RS-DDH run on ScSbO4 (Cmmm), +1.6% uniaxial strain along [010] finished: computed minimum direct band gap = 3.902 eV
PBEsol run on Ga2AlN3 (P6_3mc) finished: lowest zone-center optical phonon frequency (negative if imaginary) = 79.11 cm^-1, average lattice thermal conductivity at 300 K = 151.2 W/(m·K), κ_L perpendicular to c at 300 K = 176.5 W/(m·K), κ_ph ∥ c at 300 K = 100.5 W/(m·K), lattice thermal conductivity (κ_xx + κ_yy + κ_zz)/3 at 300 K with one isotope per element = 165.6 W/(m·K)
HISS run on Au3Zn (P4/mmm) finished: computed energy band gap = 0.0 eV
HSE06 run on RbCsZnO2 (I4mm) finished: calculated density = 4.091 g/cm³, mean NN distance = 2.198 Å, a-axis lattice constant = 4.321 Å, c-axis length = 13.73 Å, average Cs-site bond length (5 nearest neighbors) = 3.052 Å
HSE06 run on sodium tetrathiophosphate (Pmn2_1) finished: computed minimum direct band gap = 3.984 eV [lab value: Na3PS4 (P-421c): band gap 4.05 eV (powder, UV-vis diffuse reflectance)]
PET-OMat-S (machine-learned potential) run on ordered In0.8Al0.2P (Imm2) finished: G_H = 34.03 GPa, E_VRH = 86.49 GPa, ω_max(Γ) of the simulation cell = 403.0 cm^-1, ν_VRH = 0.271, empirically predicted hardness H_V = 5.139 GPa, speed of sound (longitudinal, polycrystalline) = 5.058 km/s
DD-RSH-CAM run on CsLiSnBr4Cl2 (C2) finished: computed minimum direct band gap = 5.407 eV
r2SCAN run on Be3Zn2SeTe4 (R3m), under uniaxial strain of -0.75% in the [11-20] direction finished: lowest zone-center optical phonon frequency (negative if imaginary) = 38.72 cm^-1
PET-OMat-S (machine-learned potential) run on Mg3AgCu2 (P-3m1) finished: cell volume per atom = 17 Å³ per atom
rMS-RPBEl run on Mg2ZnNi (P4/mmm) finished: cell volume per atom = 16 Å³ per atom
RPA@r²SCAN run on Cd2HgO3 (R-3m) finished: E_form = -1.0 eV atom⁻¹
PBEsol run on HfV2TaC4 (Pmm2) finished: density of states N(E) averaged over approximately E_F ± 0.2 eV = 0.412 states/eV per atom, G_H = 201.1 GPa, E_VRH = 492.7 GPa, ν_VRH = 0.225, speed of sound (longitudinal, polycrystalline) = 7.397 km/s, isotropic aggregate V_S = 4.406 km/s
PBEsol run on MgHf2Pd3 (P4/mmm) finished: cell volume per atom = 17 Å³ per atom
r2SCAN run on InLa2Zn3Al4 (P-4m2) finished: cell volume per atom = 21 Å³ per atom
PBEsol run on ordered Hf0.75Zr1.25Al (Cm) finished: bulk elastic modulus = 105 GPa
SOGGA run on AlSiS3 (P-31m) finished: computed minimum direct band gap = 2.360 eV
PBEsol run on WV3N4 (Cmm2) finished: density of states N(E) averaged over approximately E_F ± 0.2 eV = 0.330 states/eV per atom, G_H = 279.3 GPa, E_VRH = 670.9 GPa, ν_VRH = 0.201, speed of sound (longitudinal, polycrystalline) = 8.970 km/s, isotropic aggregate V_S = 5.487 km/s
PBEsol run on Ti2VBi (P4/mmm) finished: cell volume per atom = 17 Å³ per atom
BEEF-vdW run on HfNi2P2 (I4/mmm) finished: cell volume per atom = 13 Å³ per atom
r2SCAN run on Zr6PtSb2 (P-62m) finished: E_form = -0.8 eV atom⁻¹
PBEsol run on Sc2Y (I4/mmm) finished: E_form = 0.1 eV atom⁻¹
r2SCAN run on ordered K0.5Na0.5PbBr3 (R3), +2.4% uniaxial deformation along [1-100], cell otherwise fixed (remark: without LO-TO splitting) finished: highest optical phonon frequency at Γ = 142 cm^-1
PBEsol run on RbOsF6 (R-3m) finished: G_H = 6.45 GPa, E_VRH = 16.82 GPa, elastic constant C11 = 26.03 GPa, elastic constant C12 = 11.96 GPa, elastic constant C13 = 6.56 GPa, elastic constant C33 = 26.38 GPa
r2SCAN run on NiNb (P2_1/m), lattice fixed to that of NiHf (remark: without LO-TO splitting) finished: highest optical phonon frequency at Γ = 226 cm^-1